DFT results

compound, space group, system, method, remark, result, measured
Al5PBi2Sb2, R3m, "under biaxial strain of +1.6% in the (0001) plane, other dimensions fixed", HSE06, -, calculated minimum direct band gap 0.333 eV, -
In3RhIrTi3, P-6, -, PBEsol, doubtful, intrinsic resistivity at 300 K 65.2 μΩ cm, -
ZrHfGe2O8, Cm, lattice fixed to that of HfTiGe2O8, SevenNet-0+D3(BJ) (machine-learned potential), -, lowest zone-centre optic mode frequency (negative when imaginary) 73.30 1/cm, -
AlInPAs, P-4m2, -, r2SCAN, -, E_f -0.52 eV/atom, -
Cu2RuCa, R3m, -, r2SCAN, -, lowest zone-centre optic mode frequency (negative when imaginary) 83.56 1/cm, -
WMoO6, P4/n, -, MS0, -, volume per atom 13.7 A^3/atom, -
Sr3Li3P2Sb, P-62m, -, mBEEF, -, calculated energy band gap 1.73 eV, -
LaSn3P4, Pm-3m, -, SCAN, doubtful: the cell and its end members may not have kept one structure, "energy of mixing ΔE_mix (reference states: SnP and LaP, both in space group Fm-3m) 112.4 meV/atom", -
Al2AgTa, P4/mmm, -, r2SCAN, -, E_f -0.16 eV/atom, -
V2Nb2Ta2AsP5, Cm, -, SevenNet-0 (machine-learned potential), -, E_f -0.81 eV/atom, -
ZnCdSSe, P3m1, -, HSE06, -, calculated energy band gap 2.19 eV, "Cd0.5Zn0.5S0.5Se0.5 (wurtzite, P63mc): band gap 2.45 eV (film, 300 K, optical transmission)"
AlWS4, Cmmm, -, optPBE-vdW, -, D(E) averaged from about 0.2 eV below to about 0.2 eV above E_F 0.613 states/eV per atom, -
Ga5PSb4, R3m, -, r2SCAN, -, E_f -0.24 eV/atom, -
AgInSe2, P2/m, -, r2SCAN, -, density ρ 6.363 g/cm³; mean NN distance 2.633 angstrom; a-axis lattice constant 6.853 angstrom; lattice constant b 4.019 angstrom; lattice parameter c 7.216 angstrom; cell angle beta (conventional cell) 91.65 degrees, "AgInSe2 (chalcopyrite, I-42d): density 5.81 g/cm³ (X-ray)"
PtSbSe, Pmn21, -, PBEsol, -, "speed of sound (longitudinal, polycrystalline) 3.973 km s⁻¹; aggregate shear-wave velocity V_S 1.808 km s⁻¹; θ_D^el 216.2 K", -
RbLaO2, R-3m, -, HSE06, -, calculated energy band gap 4.84 eV, -
Ga2Co3Ge, Cmmm, sheared by +3.6% between the [100] and [001] axes, HSE06, -, D(E) averaged from about 0.2 eV below to about 0.2 eV above E_F 0.279 states/eV per atom; spin polarization near the Fermi level -5.37 %; largest single-site spin moment (m_max) 1.034 μ_B; E_strain 3.842 meV/atom; τ_shear 2.751 GPa, -
hexagonal magnesium boron nitride, -, "under biaxial strain of -3% in the (0001) plane, other dimensions fixed", PBEsol, -, E_strain 19.25 meV/atom; average in-plane stress (tensile positive) -8.753 GPa, -
SrSiTeO6, P-6c2, -, DD-r²SCANH, -, calculated minimum direct band gap 7.379 eV, -
Sc2CuLiS4, I-42m, -, HSE12, -, electron effective mass 1.19 m0, -
CuAg2Fe, P4/mmm, -, LDA, -, net magnetization 0.70 μ_B/atom, -
WMoSe4, Cm, -, HSE06+D3(BJ), -, calculated energy band gap 1.21 eV, "Mo0.5W0.5Se2 (monolayer, P63/mmc): optical gap 1.57 eV (monolayer, 300 K, photoluminescence)"
MgZr3Pt2AuAl2, Amm2, -, PBEsol, -, "D(E) averaged from about 0.2 eV below to about 0.2 eV above E_F 0.377 states/eV per atom; G_VRH 60.71 GPa; Young's modulus E in the Hill approximation 160.0 GPa; isotropic Poisson ratio (VRH) 0.318; speed of sound (longitudinal, polycrystalline) 4.867 km s⁻¹; aggregate shear-wave velocity V_S 2.516 km s⁻¹", -
MgCN2, Pnma, -, r2SCAN, -, a-axis lattice constant 10.79 angstrom; lattice constant b 3.254 angstrom; lattice parameter c 4.785 angstrom; density ρ 2.542 g/cm³; mean NN distance 1.463 angstrom; shortest bond length from N to its first coordination sphere 1.223 angstrom, -